At the rVV10 level, C7H4F2Se [P21/m] (1 GPa) (remark: doubtful: the cell isn't fully relaxed) shows a volume per atom of 12.4 Å³/atom.
At the r²SCAN+rVV10 level, C7 Ge8 Si1 [P3m1] (1.5 GPa) shows a volume per atom of 13.3 Å³/atom.
At the DFT-PBEsol level, HfNb2Pd15Si3 [Cmmm] (-0.8% uniaxial strain along [010]) shows a volume per atom of 15.1 Å³/atom.
At the DFT-PBEsol level, Cr3 P6 Sb2 W1 [Cm] shows a volume per atom of 14.7 Å³/atom.
At the DFT-r2SCAN level, TaNbAu8Ag2 [P4/mmm] shows a volume per atom of 17.5 Å³/atom.
As measured, BiSbO4 (C2/c) has a volume of 12.86 Å³/atom (293 K, diffraction). At the DFT (LDA) level, bismuth antimonate [Cmmm] shows a volume per atom of 14.4 Å³/atom.
At the DFT-r2SCAN level, Ge6 Mo1 Ti2 [C222] shows a volume per atom of 15.5 Å³/atom.
As measured, unstrained B2 Ir3 U1 (P6/mmm) has a volume of 13.24 Å³/atom (diffraction). According to OFR2, B2 Ir3 U1 [P6/mmm] (uniaxial [0001] strain of +1.5%) has a volume per atom of 13.5 Å³/atom.
Experimentally, unstrained MgTa2O6 (P42/mnm) has a volume of 11.38 Å³/atom (diffraction). At the DFT-r2SCAN level, MgTa2O6 [P42/mnm] (-4.5% biaxial strain in the (001) plane) shows a volume per atom of 10.7 Å³/atom.
At the DFT-r2SCAN level, Co1 Pd2 Pt1 Te6 [R-3] (1.5 GPa) shows a volume per atom of 22.8 Å³/atom.
According to r²SCAN+rVV10, Au3 Ni4 [I4/mmm] (spin polarisation off) has a volume per atom of 13.3 Å³/atom.
At the DFT-PBEsol level, Ra1 S1 Sr1 Te1 [R3m] shows a volume per atom of 35.2 Å³/atom.
At the SevenNet-0 (machine-learned potential) level, Cd1 Cu2 O4 Zn1 [Cmmm] shows a volume per atom of 10.7 Å³/atom.
Experimentally, unstrained MgAl2O4 (Fd-3m) has a volume of 9.87 Å³/atom (diffraction). At the DFT-r2SCAN level, magnesium aluminate spinel (ε_biax = -1.5% in the (110) plane) shows a volume per atom of 9.2 Å³/atom.
At the Stillinger-Weber (force field) level, Cd2 Hg1 Te5 Zn2 [R3m] (20% unlike-species pairs, R3m ordering) shows a volume per atom of 31.5 Å³/atom.
According to PET-OMat-S (machine-learned potential), Ag1 Hf1 Si2 [P4/nmm] has a volume per atom of 16.8 Å³/atom.